DFT results

We ran GGA-PBE on a (11$\bar{2}$0)-oriented surface of WC-type molybdenum phosphide (6.4 Å film) and found that its work function Φ is 4.67 eV.
We ran r²SCAN on orthorhombic Pt$_4$Pd$_2$Si$_3$ (platinum palladium silicide) [#38] (remark: doubtful: it includes the strain energy of another functional's geometry) and found that its E$_{form}$ is -0.64 eV atom⁻¹.
We ran WC on a (110)-oriented surface of cubic niobium [#229] (14.0 Å film) (remark: doubtful: it includes the strain energy of another functional's geometry) and found that its specific surface energy is 2.32 J m⁻². Experimentally, Nb (Im-3m) has a mean surface energy of 2.1 J/m² (high temperature, printed temperature unit doubtful).
We ran r²SCAN on a neutral S vacancy ($\mathrm{V_{S}}$) (next to 1 Zr) in GdFeO3-type barium zirconium sulfide (40-atom cell, from the pure elements) and found that its formation energy is 3.83 eV.
We ran GGA-PBE on a (11$\bar{2}$0)-oriented surface of rhombohedral Si$_2$CGe [#160] (3.6 Å film) and found that its average nearest-neighbor distance is 1.949 angstrom, its film thickness measured between the outermost atomic centers is 2.744 angstrom and its shortest interatomic contact is 1.818 angstrom.
We ran PBE+D3 on a neutral Ga vacancy ($\mathrm{V_{Ga}}$) in cubic Cu-Ga-Al compound CuGaAl [#216] (24-atom cell) and found that its density of states within about 0.4 eV of the Fermi energy is 0.306 states/eV per atom.
When monoclinic B$_{12}$Ge$_2$C [#8] is calculated with GGA-PBEsol, the E$_{form}$ is 0.13 eV atom⁻¹.
We ran HSE06@PBE on a (100) film of Mg$_3$H$_2$Cl$_4$ (about 7 Å thick (on the ordered crystal's own axes), with I for the outermost Cl) and found that its theoretical E$_g$ is 3.37 eV.
We ran r²SCAN on pyrite-type silicon diphosphide and found that its unit-cell parameter a is 5.720 angstrom. In the lab, it shows a = 5.681 Å (diffraction).
We ran GGA-PBEsol on a (001)-oriented surface of cubic cobalt [#227] (5.9 Å film) and found that its specific surface energy is 2.76 J m⁻². Experiment gives Co (phase not stated) a mean surface energy of 2.282 J/m² (high temperature, printed temperature unit doubtful).
When rhombohedral KYS$_2$ (potassium yttrium sulfide) [#166] is calculated with AM05, the theoretical E$_g$ (direct) is 2.921 eV.
We ran GGA-PBE on a Se-for-As substitution ($\mathrm{Se_{As}}$) in trigonal Ga$_4$P$_3$As [#156] (1 in 4) and found that its unit-cell parameter a is 3.946 angstrom, its c-axis length is 12.92 angstrom, its average distance from the dopant site to its 4 nearest neighbors is 2.570 angstrom and its per-atom volume change ΔV/V$_0$ is 1.092 %.
We ran DFT-LDA on a Si-for-Sb substitution ($\mathrm{Si_{Sb}}$) in rhombohedral Au$_5$Sb (gold antimonide) [#155] (1 in 4) (remark: doubtful) and found that its density of states within about 0.4 eV of the Fermi energy is 0.280 states/eV per atom.
We ran GGA-PBE on a (100)-oriented surface of orthorhombic ScTaB$_2$ (scandium tantalum boride) [#31] (7.8 Å film) (remark: doubtful: it includes the strain energy of another functional's geometry) and found that its specific surface energy is 2.68 J m⁻².
When a sheet of hexagonal gallium telluride [#194] (3 layers) is calculated with PBE+D4, the ionisation energy is 4.69 eV. When GaTe (C2/m) is measured, the ionisation energy is 4.95 eV.
We ran MACE-MPA-0 (machine-learned potential) on the (101) surface of rutile GeO2 [P42/mnm] (4.8 Å film) and found that its specific surface energy is 0.84 J m⁻².